MACE-MPA-0 (machine-learned potential) gives the (100) facet of RbMoRuAs2 [I-4m2, No. 119] (7.8 Å thick film) a surface energy σ of 0.89 J/m2.
DFT-LDA predicts that the (11-20) facet of InAlPAs [R3m, No. 160] (4.0 Å thick film) has a surface energy σ of 0.65 J/m2.
WC gives CoNiAl2 [P21, No. 4] a volume of 12.0 Å³/atom.
GGA-PBEsol predicts that the neutral point defect Va_Ti in C54 titanium disilicide [Fddd, No. 70] (Si-rich limit, 36-atom supercell) has an energy of formation of 2.11 eV.
HSE06@PBE predicts that the (11-20) facet of alpha-NaFeO2-type potassium bismuth sulfide (4.2 Å thick film) has a calculated energy gap of 3.09 eV. Experimentally, bulk KBiS2 (R-3m) has a band gap of 1.55 eV (powder, diffuse reflectance).
PBE+D3(BJ) gives disilicon dinitride oxide (Si2N2O) [Cmc21, No. 36] (remark: doubtful: it includes the strain energy of another functional's geometry) a formation enthalpy of -1.69 eV per atom. In experiments on it, the formation enthalpy is -888 kJ/mol, or -1.84 eV/atom (powder, 298.15 K, Knudsen-cell mass spectrometry).
rev-vdW-DF2 gives the point defect P_Se in WMoSe2Te2 [P-6m2, No. 187] (12.5% P-doped) (remark: doubtful: the moment doesn't fit the electron count, so bands are partly filled on this k-mesh) a net μ_spin per cell of 0.519 Bohr magnetons and a highest spin moment of any atom of 0.063 Bohr magnetons.
GGA-PBE predicts that the neutral point defect Se_Pt in a sheet of platinum diselenide (PtSe2) (Se-rich limit, 36-atom supercell) has an energy of formation of 0.57 eV.
GGA-PBEsol predicts that the point defect Li_Sc in alpha-scandium (substitution level 1/36) has a unit-cell parameter a of 3.270 angstrom, a c-axis length of 5.083 angstrom, an average nearest-neighbor distance at the 12-coordinate dopant site of 3.231 angstrom and an atomic volume change ΔΩ/Ω0 of -0.407 %.
DFT-LDA gives the (100) facet of TiMoC [I-4m2, No. 119] (8.5 Å thick film) (remark: doubtful: it includes the strain energy of another functional's geometry) a surface energy σ of 2.60 J/m2.
HSE predicts that Na3In2CoO6 [C2/m, No. 12] (remark: doubtful: it includes the strain energy of another functional's geometry) has a mixing energy relative to NaCoO2 and NaInO2 in the R-3m structure of 50.90 meV/atom.
MACE-MPA-0 (machine-learned potential) gives La3Ga [Pm-3m, No. 221] a formation enthalpy of -0.27 eV per atom.
GGA-PBEsol gives Co2NiSi6 [Immm] (remark: doubtful: it includes the strain energy of another functional's geometry) a formation enthalpy of -0.55 eV per atom.
GGA-PBE gives LiSbS2 [P21/m, No. 11] a formation enthalpy of -0.66 eV per atom.
AM05 gives the neutral point defect As_In in InGaPAs [R3m, No. 160] (supercell size: 28 atoms, reference: pure elements) (remark: doubtful: it includes the strain energy of another functional's geometry) an energy of formation of 1.77 eV.
PBEsol+D3(BJ) gives the (110) facet of SrCaPCl [P4/mmm, No. 123] (6.1 Å thick film) a calculated direct gap Eg,dir of 1.153 eV.
GGA-PBEsol predicts that the (100) facet of Hg3In [Pmmn, No. 59] (11.4 Å thick film) (remark: doubtful: it includes the strain energy of another functional's geometry) has a surface energy σ of 0.34 J/m2.
revPBE predicts that HfVO4 [Cmmm] has a DOS near EF (about ±0.2 eV) of 0.488 states/eV per atom, an electron spin polarization in an energy window around EF of 100 % and a highest spin moment of any atom of 1.030 Bohr magnetons.
GGA-PBE predicts that a neutral Al vacancy (site 3 of 6) in Al3As2Sb [P3m1] (36-atom cell, from the pure elements) has an energy of formation of 3.24 eV.
PW91 predicts that the (100) surface of InGa2N3 [Cmc21] (5.0 Å film) has a calculated energy gap of 1.12 eV.
DFT-LDA gives Zr4PtZn [C2/m, No. 12] a DOS near EF (about ±0.2 eV) of 0.697 states/eV per atom.
revPBE gives Ga5AlP6 [P1, No. 1] a calculated energy gap of 1.68 eV.
PET-OMAD-S (machine-learned potential) predicts that the (110) facet of sodium lanthanum sulfide (NaLaS2) [I41/amd, No. 141] (8.1 Å thick film) has a surface energy σ of 0.65 J/m2.
PBE+D3(BJ) predicts that the (100) surface of Si3C2Ge [I-4m2] (9.8 Å film) (remark: doubtful: it includes the strain energy of another functional's geometry) has a surface energy σ of 1.37 J/m2.